Simulation summary

crystal; symmetry; system; lab value; method; remark; result
Ca1 Fe2 O6 Pb1; P4/mmm; -; -; SevenNet-l3i5 (machine-learned potential); -; wavenumber of the lowest-lying optical phonon at the Brillouin zone centre (negative if imaginary) -86.68 cm⁻¹
Nb2CrSi6; C222; -; -; MACE-MPA-0 (machine-learned potential); -; wavenumber of the lowest-lying optical phonon at the Brillouin zone centre (negative if imaginary) 168.9 cm⁻¹
Mg2CdZnO4; P4/mmm; -; -; DFT-LDA; -; wavenumber of the lowest-lying optical phonon at the Brillouin zone centre (negative if imaginary) 114.3 cm⁻¹
wurtzite indium arsenide; P6_3mc; -1% uniaxial strain parallel to [1-100]; -; GGA-PBE; -; wavenumber of the lowest-lying optical phonon at the Brillouin zone centre (negative if imaginary) 38.10 cm⁻¹
La2RuInO6; I4/m; -; -; MACE-MPA-0 (machine-learned potential); -; wavenumber of the lowest-lying optical phonon at the Brillouin zone centre (negative if imaginary) -166.4 cm⁻¹
zinc germanium nitride; Pna2_1; with the lattice vectors of ZnSiN2; ZnGeN2 (Pna21): refractive index = 2.46 (film, at 632.8 nm, along c, ellipsometry); GGA-PBE; -; "wavenumber of the lowest-lying optical phonon at the Brillouin zone centre (negative if imaginary) 119.7 cm⁻¹; mean clamped-ion dielectric constant 5.689; isotropically averaged refractive index n(λ → ∞) 2.385"
Hg3SSeTe; P3m1; -; -; GGA-PBE; -; wavenumber of the lowest-lying optical phonon at the Brillouin zone centre (negative if imaginary) 17.82 cm⁻¹
Al3 Ga1 N4; P-43m; at 4 gigapascals; -; CHGNet 0.3.0 (machine-learned potential); -; wavenumber of the lowest-lying optical phonon at the Brillouin zone centre (negative if imaginary) 213.7 cm⁻¹
Mo1 Nb2 W1; Cmm2; -; -; PET-MAD-S 1.6 (machine-learned potential); -; wavenumber of the lowest-lying optical phonon at the Brillouin zone centre (negative if imaginary) 82.54 cm⁻¹
O3 Ru1 V1; R3c; -; -; SevenNet-l3i5 (machine-learned potential); doubtful: it relaxed to a cell whose proportions differ from the given one's by over 8%; wavenumber of the lowest-lying optical phonon at the Brillouin zone centre (negative if imaginary) 58.33 cm⁻¹
Bi1 Br1 Cu1 Mg1; P4/mmm; -; -; DFT-LDA; -; wavenumber of the lowest-lying optical phonon at the Brillouin zone centre (negative if imaginary) -64.72 cm⁻¹
Cd2 Hg1 S3; I-4m2; biaxial ε∥ = -2%, (001) plane; -; Stillinger-Weber (force field); -; wavenumber of the lowest-lying optical phonon at the Brillouin zone centre (negative if imaginary) 81.56 cm⁻¹
β-germanium nitride; P6_3/m; -; Ge3N4 (Fd-3m): refractive index = 2.4 (Brillouin scattering combined with laser ultrasonics); GGA-PBE; -; "wavenumber of the lowest-lying optical phonon at the Brillouin zone centre (negative if imaginary) 105.2 cm⁻¹; mean clamped-ion dielectric constant 5.260; isotropically averaged refractive index n(λ → ∞) 2.293"
2H-WSSe; P63mc; +5.4% shear strain between [0001] and [11-20]; -; PBE+D3(BJ); -; "wavenumber of the lowest-lying optical phonon at the Brillouin zone centre (negative if imaginary) 21.19 cm⁻¹; mean clamped-ion dielectric constant 12.49; isotropically averaged refractive index n(λ → ∞) 3.535"
beta-tin telluride; -; biaxial ε∥ = +2%, (001) plane; -; GGA-PBEsol; -; wavenumber of the lowest-lying optical phonon at the Brillouin zone centre (negative if imaginary) -31.74 cm⁻¹
Ga1 In1 N2; P3m1; -; -; DFT-LDA; -; wavenumber of the lowest-lying optical phonon at the Brillouin zone centre (negative if imaginary) 102.6 cm⁻¹
O3-NaRhO2; -; under biaxial strain of +3% in the (0001) plane, other dimensions fixed; -; GGA-PBEsol; -; "wavenumber of the lowest-lying optical phonon at the Brillouin zone centre (negative if imaginary) 148.1 cm⁻¹; mean clamped-ion dielectric constant 7.261; isotropically averaged refractive index n(λ → ∞) 2.695"
C5 Hf4 V1; R-3m; -; -; PET-OMAD-S (machine-learned potential); -; wavenumber of the lowest-lying optical phonon at the Brillouin zone centre (negative if imaginary) 83.87 cm⁻¹
Pt1 S4 Sn1; P2/m; at 4 gigapascals; -; PBE+D3(BJ); -; wavenumber of the lowest-lying optical phonon at the Brillouin zone centre (negative if imaginary) 105.1 cm⁻¹
Au1 Sc1 Se2; P3m1; -; -; GGA-PBEsol; -; wavenumber of the lowest-lying optical phonon at the Brillouin zone centre (negative if imaginary) 65.26 cm⁻¹
Fe1 Mn1 Ni3 Pt3; P4mm; -; -; MACE-MPA-0 (machine-learned potential); -; wavenumber of the lowest-lying optical phonon at the Brillouin zone centre (negative if imaginary) 94.49 cm⁻¹
BiSbO4; Cmmm; -; -; MACE-MPA-0 (machine-learned potential); -; wavenumber of the lowest-lying optical phonon at the Brillouin zone centre (negative if imaginary) 82.71 cm⁻¹
Mg1 O4 Sn3; Cm; +2.4% strain along [001], no Poisson relaxation; -; PBE+D3(BJ); -; wavenumber of the lowest-lying optical phonon at the Brillouin zone centre (negative if imaginary) 26.74 cm⁻¹
Hf2 O8 Ti1 Zr1; P-42m; under biaxial strain of +1.5% in the (001) plane, other dimensions fixed; -; PET-OMat-S (machine-learned potential); -; wavenumber of the lowest-lying optical phonon at the Brillouin zone centre (negative if imaginary) 82.28 cm⁻¹